| formula | space group | case | theory | remark | result | experiment |
|---|---|---|---|---|---|---|
| monoclinic Ti₂TaHfN₂ | Pm | - | PET-MAD-S 1.6 (machine-learned potential) | - | incompressibility 201 GPa | - |
| tetragonal VTaY₂O₈ | I4̄m2 | - | HSE06 | doubtful: it includes the strain energy of another functional's geometry | excess enthalpy over a mechanical mixture of I41/amd YVO₄ and I41/amd YTaO₄ 1.288 meV/atom | - |
| ceria (cerium(IV) oxide) | - | ε_biax = -1.5% in the (110) plane | LDA | - | computed E_gap 1.92 eV | unstrained CeO2 (fluorite, Fm-3m): band gap = 3.2 eV (single crystal, UV-visible absorption) |
| SrYPt2Ga2 | P-3m1 | - | HSE06 | without LO-TO splitting | maximum zone-center phonon frequency (no LO-TO splitting) 203 cm-1 | - |
| KNO2 | C2 | - | r2SCAN | doubtful | conduction-band effective mass 3.49 m₀ | - |
| monoclinic BiSb₃S₄Te₂ | Cm | - | r2SCAN+D3(BJ) | - | minimum first-shell distance around Bi 2.807 Å; maximum first-shell Bi–neighbour separation r_max 2.896 Å | - |
| ZrSe2 | C2/m | - | PBEsol | - | V/N 24.8 A^3/atom | - |
| FeCu2Ga4 | I4/mmm | on the lattice of FeCu2Al4 | HSE06 | doubtful: the cells may be in different spin or electronic states, so their differences needn't come from the stated change | minimum optical phonon frequency ω_min at the Γ point (imaginary modes negative) 61.33 cm-1 | - |
| Ba4ZnCd | Cmmm | -4.5% biaxial strain in the (001) plane | HSE06 | - | computed E_gap 0.00 eV | - |
| monoclinic In₂CaSiGe | C2/m | - | PET-MAD-S 1.6 (machine-learned potential) | - | minimum optical phonon frequency ω_min at the Γ point (imaginary modes negative) 50.68 cm-1 | - |
| orthorhombic Sn₂Ba₃O₇ | Cmmm | - | r2SCAN | - | maximum first-shell Ba–neighbour separation r_max 2.935 Å | - |
| Fe3As2 | P-3m1 | - | PBEsol | - | incompressibility 167 GPa | - |
| trigonal MoTaS₃Te | P3m1 | - | GW (G₀W₀@PBE) | - | computed E_gap 0.00 eV | - |
| tetradymite-type Sb₂SeTe₂ | - | under 3 GPa | HSE06+D3(BJ) | - | V/N 27.1 A^3/atom | Sb2SeTe2 (R-3m) at ambient pressure: volume = 30.32 Å³/atom (302 K, diffraction) |
| CdZnTe2 | Pmm2 | +1% biaxial strain in the (001) plane | PBEsol | - | E(ε) − E(0) 0.963 meV/atom; mean biaxial stress (tension positive) 0.494 GPa | - |
| tetragonal ZnAgCuPt | P4mm | - | vdW-DF3-opt2 | - | mean density of states in a window of roughly ±0.2 eV centred on EF 0.277 states/eV per atom; average vF 9.095 10⁵ m/s | - |
| PbO | Pnma | at 1 GPa | LDA | without LO-TO splitting | maximum zone-center phonon frequency (no LO-TO splitting) 508 cm-1 | - |
| Cu2HgCl2Br2 | C2 | - | PBEsol | - | modulus of rigidity (Hill average) 6.62 GPa; isotropic Young's modulus in the Voigt–Reuss–Hill (VRH) scheme 17.53 GPa; Voigt-Reuss-Hill Poisson ratio ν_VRH 0.323; longitudinal wave speed cL in a polycrystal 2.195 km s⁻¹; polycrystalline transverse sound velocity 1.121 km s⁻¹ | - |
| trigonal V₂Ag₂MgBaO₈ | P3̄ | uniaxial strain ∥ [11̄00]: +0.75% | HSE12s | - | computed smallest direct gap 5.076 eV; E(ε) − E(0) 0.245 meV/atom; uniaxial stress (+ tensile, − compressive) 0.769 GPa | - |
| rhombohedral ordered CdS₀.₂Te₀.₈ | R3m | - | HSE06 | - | computed smallest direct gap 1.109 eV | - |
| tetragonal AgPdMg₄ | P4/mmm | - | PBEsol | - | minimum optical phonon frequency ω_min at the Γ point (imaginary modes negative) 60.90 cm-1; ρph(300 K) in the ab plane 5.045 μΩ-cm; phonon-limited resistivity along the c axis at 300 K 5.647 μΩ-cm; electron-phonon interaction constant lambda 0.232; mean free path of electrons at 300 K 20.72 nm | - |
| orthorhombic ordered Ge₀.₂₅Sn₀.₇₅O₂ | Pmmm | - | HSE06 | - | computed smallest direct gap 2.720 eV | - |
| tetragonal CdLiCs₂F₆ | I4/mmm | - | r2SCAN | - | incompressibility 41 GPa | - |
| trigonal PtHf₂S₆ | P3̄m1 | uniaxial strain ∥ [112̄0]: +2% | MACE-MPA-0+D3(BJ) (machine-learned potential) | - | minimum optical phonon frequency ω_min at the Γ point (imaginary modes negative) 17.81 cm-1 | - |